| crystal | symmetry | system | theory | remark | result | measured |
|---|---|---|---|---|---|---|
| GePd$_{2}$ | #129 | - | PET-MAD-S 1.6 (machine-learned potential) | - | Debye temperature from elastic constants 238.5 K | - |
| RbScTe$_{2}$ | #194 | - | HSE06 | - | calculated E$_{g}$ 1.66 eV | - |
| NbO$_{8}$SbSc$_{2}$ | #65 | on the lattice of Sc2BiSbO8 | HSE06 | - | calculated E$_{g}$ 2.86 eV | - |
| Nb$_{2}$Si$_{2}$Ta | #127 | - | TM | - | calculated E$_{g}$ 0.00 eV | - |
| GeMn | #198 | - | rMS-RPBEl | - | magnetic moment per atom 1.03 Bohr magnetons per atom | saturation moment per atom 1 μB (cubic B20 (FeSi type), ceramic, high-field magnetisation) |
| ordered TiFeRhGa$_{0.5}$Al$_{0.5}$ | #115 | - | PBEsol | - | cell length a 4.170 angstrom; lattice parameter c 5.899 angstrom; theoretical density 8.255 g cm⁻³; mean NN distance 2.550 angstrom | - |
| ordered SnAs$_{0.25}$P$_{0.75}$ | #221 | - | HSE06 | - | calculated E$_{g}$ 0.00 eV | - |
| BiO$_{4}$Sc | #65 | +1% biaxial strain in the (010) plane | evGW0@r²SCAN | - | calculated smallest direct gap 1.845 eV; median optical transition energy 8.061 eV | - |
| PtSn$_{4}$ | #68 | - | PBEsol | - | enthalpy of formation -0.33 eV per atom | - |
| KNaCeCl₆ | Cm | - | MACE-MPA-0 (machine-learned potential) | - | lowest optical-branch frequency at the BZ center (negative for an imaginary mode) 18.32 1/cm | - |
| CrFe$_{3}$ | #187 | - | PBEsol | without LO-TO splitting | maximum zone-center phonon frequency (no LO-TO splitting) 297 1/cm | - |
| Al$_{4}$InN$_{7}$Sc$_{2}$ | #160 | +2% biaxial strain in the (0001) plane, other dimensions held | HSE06 | - | calculated smallest direct gap 2.641 eV | - |
| NbO$_{12}$P$_{6}$ | #148 | - | rVV10 | - | average DOS within approximately ±0.4 eV of the Fermi level 0.281 states/eV per atom | - |
| Ni$_{5}$Pt$_{3}$ | #119 | - | PBEsol | - | enthalpy of formation -0.06 eV per atom | - |
| ordered Zr$_{0.5}$Ti$_{0.5}$O$_{2}$ | #47 | - | PBEsol | - | calculated smallest direct gap 1.917 eV | Zr0.5Ti0.5O2 (alloy, Pbcn): band gap 3.65 eV (diffuse reflectance at room temperature) |
| CFN | #44 | at 3 GPa | HSE06+D3 | - | calculated E$_{g}$ 7.41 eV | - |
| B$_{2}$Ni$_{3}$Y | #191 | - | SevenNet-0 (machine-learned potential) | - | Hill-averaged shear modulus G$_{H}$ 83.95 GPa; VRH-averaged elastic modulus E 218.1 GPa; C11 286.1 GPa; C12 117.9 GPa; C13 140.8 GPa; C33 255.8 GPa | - |
| Co$_{8}$W | #139 | - | WC | - | calculated E$_{g}$ 0.00 eV | - |
| L10-ordered FePt | - | - | r2SCAN | not the ground state | average DOS within approximately ±0.4 eV of the Fermi level 0.878 states/eV per atom; largest atomic spin magnetic moment 3.331 μ_B | ordered moment 2.8 μB (for Fe, by neutron diffraction, on a bulk sample) |
| MoNbS$_{4}$ | #160 | at 1.5 GPa | r²SCAN+rVV10 | - | atomic volume 18.0 Å3/atom | - |
| GaPtU | #189 | - | PBEsol | - | C13 136.1 GPa; C33 247.3 GPa; C44 63.31 GPa; largest atomic spin magnetic moment 1.770 μ_B; VRH Poisson's ratio 0.343; polycrystalline longitudinal elastic wave velocity v$_{l}$ 3.832 km s⁻¹ | - |
| HfS$_{8}$Sn$_{2}$V | #156 | no spin | r²SCAN+D3(BJ) | - | calculated E$_{g}$ 0.00 eV | - |
| ordered Sn$_{0.4}$Ge$_{0.6}$S$_{0.2}$Se$_{0.8}$ | #160 | - | r2SCAN | - | hole effective mass (harmonic mean over directions) 0.394 m₀ | - |
| TaW4MoN6 | P-6m2 | +3% biaxial strain in the (11-20) plane | MS0 | - | calculated E$_{g}$ 0.00 eV | - |
| PtS$_{6}$SnZr | #156 | -0.5% biaxial strain in the (0001) plane | HSE06+D3 | - | cell length a 3.587 angstrom; lattice parameter c 17.38 angstrom; theoretical density 5.124 g cm⁻³; mean NN distance 2.488 angstrom; minimum first-shell coordination distance d$_{min}$ of Sn 2.540 angstrom; maximum distance from Sn to its first-shell neighbors 2.541 angstrom | - |
| Mo3Al4 | I4/mmm | on the lattice of Fe3Al4 | PBEsol | - | average DOS within approximately ±0.2 eV of the Fermi level 0.643 states/eV per atom; Hill-averaged shear modulus G$_{H}$ 115.0 GPa; VRH-averaged elastic modulus E 309.9 GPa; C11 404.3 GPa; C12 342.1 GPa; C13 271.8 GPa | - |
| In4S2Se3Te | Pm | at 4.5 GPa | HLE17 | - | calculated E$_{g}$ 0.30 eV | - |
| CaCu$_{4}$EuMg$_{4}$ | #2 | - | PBEsol | - | magnetic moment per atom 0.71 Bohr magnetons per atom | - |
| AgGeRh$_{2}$ | #225 | - | rSCAN | - | average DOS within approximately ±0.2 eV of the Fermi level 0.392 states/eV per atom; average band velocity magnitude at E$_{F}$ 5.198 10⁵ m/s | - |
| β-N$_{4}$Si$_{3}$ | - | - | PBEsol | - | lowest optical-branch frequency at the BZ center (negative for an imaginary mode) 174.2 1/cm; one-third of the trace of the high-frequency dielectric tensor 4.307; directionally averaged long-wavelength refractive index 2.075; birefringence Δn (n$_{e}$ − n$_{o}$) 0.019 | electronic permittivity 4, refractive index 2.05 (β, at 589 nm, in the basal plane) |
| InSnCrH6 | P-6m2 | - | rVV10 | - | atomic volume 12.3 Å3/atom | - |
| LaNiO6Br | P312 | - | CHGNet 0.3.0 (machine-learned potential) | not the ground state | lowest optical-branch frequency at the BZ center (negative for an imaginary mode) 91.56 1/cm | - |